Crystal	Symmetry	Case	Theory	Result	lab value
CdZnPF	P-6m2, hexagonal	-	PET-MAD-S 1.6 (machine-learned potential)	V/N 18.5 Å³ per atom	-
Ba2S3	I41md	+3% uniaxial strain along [001]	vdW-DF-cx	theoretical bandgap energy 1.32 eV	-
Bi2FeAlO6	R-3, rhombohedral	(0001) biaxial strain, ε = -1%	SevenNet-l3i5 (machine-learned potential)	V/N 11.7 Å³ per atom	-
VTaC2	R-3m	-	GGA-PBEsol	V/N 9.9 Å³ per atom	-
MoNbN2	P-6m2, hexagonal	uniaxial strain ε = +0.8% along [0001]	GGA-PBE	V/N 10.5 Å³ per atom	-
WReO6	P4/mmm, tetragonal	-	PET-OMAD-S (machine-learned potential)	incompressibility 240 GPa	-
Cu3Au-type TiPt3	-	-	SevenNet-l3i5 (machine-learned potential)	V/N 15.4 Å³ per atom	volume = 14.80 Å³/atom (diffraction)
ordered Sn0.5Ge0.5O2	P321, trigonal	-	PET-OMAD-S (machine-learned potential)	V/N 20.4 Å³ per atom	-
RbAgO	I4/mmm, tetragonal	(001) biaxial strain, ε = -0.5%	GGA-PBE	electron effective mass m* 0.55 mₑ	-
alpha-cristobalite SiO2	P41212, tetragonal	uniaxial strain ε = -0.5% along [001]	non-SCC DFTB (tight binding)	V/N 13.4 Å³ per atom	unstrained SiO2 (P41212): volume = 14.40 Å³/atom (338 K, diffraction)
B2NP	R3m, rhombohedral	(0001) biaxial strain, ε = -0.75%	GGA-PBE	V/N 8.8 Å³ per atom	-
ZnSnSSe	Amm2	at 6 GPa	WC	theoretical bandgap energy 0.00 eV	-
VWS4	P-3m1, trigonal	-	GGA-PBEsol	magnetic moment per atom 0.05 μ_B/atom	-
BaTiO3	Pm-3m, cubic	lattice fixed to that of BaSnO3	GGA-PBE	VRH Poisson's ratio 0.173; aggregate compressional wave velocity V_P 5.833 km/s; polycrystalline transverse sound velocity 3.666 km/s; Debye characteristic temperature from elastic data 486.5 K	unstrained BaTiO3 (P4mm): Poisson's ratio = 0.31 (ceramic, density 5.5 g/cm3), longitudinal speed of sound = 5470 m/s (298 K, poled ceramic, along poling axis, constant D (piezoelectrically stiffened)), transverse speed of sound = 3160 m/s (298 K, poled ceramic, constant D (piezoelectrically stiffened))
WAsI	P-6m2, hexagonal	-	r²SCAN	electronic density of states near the Fermi level (within about 0.2 eV) 0.910 states/eV per atom	-
CdIn2Se4	I-42m, tetragonal	-	HSE06@PBE	theoretical E_g^dir 1.485 eV	CdIn2Se4 (β): smallest direct gap = 1.49 eV (300 K, absorption)
ordered Ge0.5Si0.5O2	P321, trigonal	(0001) biaxial strain, ε = -1%	GGA-PBEsol	reciprocal of the direction-averaged inverse hole effective mass 2.170 mₑ; E_strained − E_unstrained 0.785 meV per atom; average of the two in-plane principal stresses (tension taken as positive) -0.654 GPa	-
ordered Si0.5Ge0.5	P-6m2, hexagonal	(10-10) biaxial strain, ε = -1%	Tersoff (force field)	lowest zone-center optical phonon frequency (negative if imaginary) 123.5 cm-1	-
SnSi3CGe3	Cm	-1.5% biaxial strain in the (001) plane	GGA-PBE	E_strained − E_unstrained 4.959 meV per atom; average of the two in-plane principal stresses (tension taken as positive) -2.655 GPa	-
Sr2PbTiO6	I4/m, tetragonal	-	GGA-PBEsol	theoretical bandgap energy 1.84 eV	-
β-tin Si	-	uniaxial strain ε = +4.5% along [110]	GFN1-xTB (tight binding)	electronic density of states near the Fermi level (within about 0.2 eV) 0.557 states/eV per atom; average band velocity magnitude at E_F 8.078 10⁵ m/s; E_strained − E_unstrained 19.84 meV per atom; σ_uniaxial (tensile > 0) 8.109 GPa	-
2H-CuInO2	P63/mmc	-3% biaxial strain in the (0001) plane	PET-OMAD-S (machine-learned potential)	E_strained − E_unstrained 15.29 meV per atom; average of the two in-plane principal stresses (tension taken as positive) -6.151 GPa	-
omega-Ta	-	-	GGA-PBEsol	average band velocity magnitude at E_F 4.587 10⁵ m/s	-
Sb2Te2ClI	P3m1, trigonal	-	PBE+D3(BJ)	lowest zone-center optical phonon frequency (negative if imaginary) 22.76 cm-1	-